{"compound": "α-GaN", "system": "biaxially strained by +2% in the (112̄0) plane", "measured": "unstrained GaN (P63mc): volume = 11.52 Å³/atom (diffraction)", "method": "PBEsol", "volume [A^3/atom]": 11.7}
{"compound": "ZnHgTi₂O₆ (zinc mercury titanium oxide)", "space_group": "R3", "system": "uniaxial strain ∥ [0001]: -1.2%", "method": "PBEsol", "volume [A^3/atom]": 11.0}
{"compound": "CuGa₂AsS₂", "space_group": "I4̄m2", "system": "uniaxial strain ∥ [100]: +2%", "method": "PET-MAD-S 1.6+D3(BJ) (machine-learned potential)", "volume [A^3/atom]": 19.9}
{"compound": "intermetallic TiNb₃", "space_group": "P4/nmm", "method": "vdW-DF3-opt2", "volume [A^3/atom]": 17.5}
{"compound": "Ba₆ZrSe₂S₆", "space_group": "Fm3̄m", "method": "vdW-DF3-opt1", "volume [A^3/atom]": 33.3}
{"compound": "LiCd₂GaS₄ (lithium cadmium gallium sulfide)", "space_group": "I4̄2m", "method": "HSE03", "volume [A^3/atom]": 22.9}
{"compound": "SrPbSn₂O₆ (strontium lead tin oxide)", "space_group": "Imm2", "method": "PBEsol", "volume [A^3/atom]": 13.4}
{"compound": "BiSeCl", "space_group": "R3m", "method": "vdW-DF", "volume [A^3/atom]": 34.1}
{"compound": "CoIr₂Si₆ (cobalt iridium silicide)", "space_group": "P3̄m1", "method": "PBEsol", "volume [A^3/atom]": 14.3}
{"compound": "MgSe (magnesium selenide)", "space_group": "R3m", "method": "r2SCAN+rVV10", "volume [A^3/atom]": 26.0}
{"compound": "intermetallic Mn₃Ni", "space_group": "Pm3̄m", "method": "GAM", "remark": "doubtful: a missing or small moment may come from starting with too little spin, or none", "volume [A^3/atom]": 10.5}
{"compound": "intermetallic AgCu", "space_group": "R3̄m", "method": "AM05", "volume [A^3/atom]": 14.2}
{"compound": "VRuAs (vanadium ruthenium arsenide)", "space_group": "F4̄3m", "method": "r2SCAN+SOC", "volume [A^3/atom]": 15.8}
{"compound": "Sn₅GeSi₃C", "space_group": "Cm", "method": "SG4", "volume [A^3/atom]": 24.4}
{"compound": "B₃N₂P", "space_group": "I4̄m2", "system": "external pressure of 12 GPa", "method": "vdW-DF3-opt1", "volume [A^3/atom]": 7.4}
{"compound": "RhNiP", "space_group": "P4/nmm", "method": "r2SCAN", "volume [A^3/atom]": 11.8}
{"compound": "intermetallic TiAl₅", "space_group": "Amm2", "method": "EAM (force field)", "volume [A^3/atom]": 17.3}
{"compound": "intermetallic RuPt", "space_group": "P4/mmm", "method": "vdW-DF-cx", "volume [A^3/atom]": 14.3}
{"compound": "KInC2O6", "space_group": "R-3", "system": "+1.6% biaxial strain in the (0001) plane", "method": "TM", "volume [A^3/atom]": 13.2}
{"compound": "ordered Cu₅Sn₀.₅Ge₀.₅", "space_group": "C2/m", "system": "external pressure of 6 GPa", "method": "HISS", "volume [A^3/atom]": 12.4}
{"compound": "intermetallic AuPd₃In₂", "space_group": "Amm2", "method": "PBEsol", "volume [A^3/atom]": 16.6}
{"compound": "intermetallic TiNi₂", "space_group": "Cmcm", "system": "uniaxial strain ∥ [010]: +2%", "method": "SevenNet-0 (machine-learned potential)", "volume [A^3/atom]": 12.3}
{"compound": "Cd₂Pb₂AsP₂Sb", "space_group": "C2", "method": "PET-MAD-S 1.6 (machine-learned potential)", "volume [A^3/atom]": 29.8}
{"compound": "TiZn₂Sb (titanium zinc antimonide)", "space_group": "P4/mmm", "method": "LDA", "volume [A^3/atom]": 16.1}